Simulation summary

Formula  Space group  System  Theory  Remark  Magnetization M [Bohr magnetons per atom]  measured
cubic In1 Ni7 O12  Im-3  -  DFT (PBEsol)  -  0.01  -
Ca4NiCo3  Pmm2  -  DFT (r2SCAN)  -  0.49  -
tetragonal Br2 Cl2 Cr1 Rb2  I4/mmm  ferromagnetic (001) sheets with alternating magnetization  DFT (r2SCAN)  -  0.00  -
rhombohedral Co1 Ir2 Pd3  R32  -  DFT (PBEsol)  -  0.44  -
monoclinic Li1 Lu2 O6 Ru1  C2/m  -  TASK  -  0.30  -
NaIrF6  R-3m  -  DFT (PBEsol)  -  0.25  -
rhombohedral Mn2 O3  R-3  (0001) plane strained biaxially by -2%  DFT (PBEsol)  -  1.51  -
tetragonal O4 Ta1 Ti1  I-4m2  (001) plane strained biaxially by +0.8%  LAK  -  0.14  -
cubic Mo1 Se2  Pa-3  -  DFT (PBEsol)  -  0.62  -
monoclinic Mn6 Sn1 Zn1  Pm  under an applied pressure of 2 GPa  hybrid DFT (HSE06)  doubtful: the cells may be in different spin or electronic states, so their differences needn't come from the stated change  0.15  -
ilmenite NiTiO$_{3}$  R-3  +2% [0001] uniaxial strain, lateral dimensions fixed  DFT (r2SCAN)  -  0.40  unstrained NiTiO3 (R-3): saturation moment per atom 0.446 μB (in a saturating field, 1.5 K, pulsed-field magnetisation)
cubic Co2 Mn1 Sn1  Fm-3m  +3% [110] uniaxial strain, lateral dimensions fixed  hybrid DFT (HSE06)  doubtful: the cells may be in different spin or electronic states, so their differences needn't come from the stated change  1.58  unstrained Co2 Mn1 Sn1 (Fm-3m): saturation moment per atom 1.27 μB